Simulation summary

PET-MAD-S 1.6+D3(BJ) (machine-learned potential) run on MoF6 in P-31m, pressure: 2 GPa finished: average volume per atom = 12.3 Å^3/atom [experiment: MoF6 (Pnma) at ambient pressure: volume 14.16 Å³/atom (diffraction)]
PBEsol run on ordered Si0.5Ge0.5 in P63mc finished: average volume per atom = 21.2 Å^3/atom
vdW-DF-C09 run on HfIrIn5 in P4/mmm finished: average volume per atom = 21.6 Å^3/atom
MACE-MPA-0 (machine-learned potential) run on Ti2Co3NiAl10 in Amm2, -0.8% uniaxial deformation along [010] finished: average volume per atom = 13.7 Å^3/atom
PET-OMat-S (machine-learned potential) run on In4NAsP2 in P3m1 finished: average volume per atom = 24.5 Å^3/atom
PBEsol run on VFe8 in I4/mmm (remark: doubtful) finished: average volume per atom = 11.0 Å^3/atom
r2SCAN+D3(BJ) run on C14H16N2S6 in P-1, pressure: 4 GPa finished: average volume per atom = 9.3 Å^3/atom
PET-MAD-S 1.6 (machine-learned potential) run on CdSnZn2Te4 in I-4, +0.75% biaxial strain in the (001) plane finished: average volume per atom = 34.1 Å^3/atom
SevenNet-0 (machine-learned potential) run on CsCu2Br3 in Cmcm finished: average volume per atom = 31.0 Å^3/atom [experiment: volume 29.52 Å³/atom (diffraction)]
r²SCAN run on InSbF6 in C2/m, -3% uniaxial deformation along [100] finished: average volume per atom = 17.4 Å^3/atom
PBEsol run on Ti3Ta3C4 in P3m1 finished: average volume per atom = 12.6 Å^3/atom
PET-MAD-S 1.6 (machine-learned potential) run on Zr3MoRu2Si3 in Amm2 finished: average volume per atom = 16.1 Å^3/atom
MACE-MPA-0 (machine-learned potential) run on Hf3Zr2VN6 in P3m1 finished: average volume per atom = 11.4 Å^3/atom
HSE06 run on Cu2ZnSnS4 in I-4, pressure: 4 GPa finished: average volume per atom = 19.2 Å^3/atom [experiment: Cu2ZnSnS4 (I-4) at ambient pressure: volume 20.02 Å³/atom (293 K, diffraction)]
LDA run on CF4 phase II finished: average volume per atom = 10.9 Å^3/atom [experiment: volume 13.32 Å³/atom (diffraction)]
LDA run on ZrTaRu2 in P4/mmm finished: average volume per atom = 15.8 Å^3/atom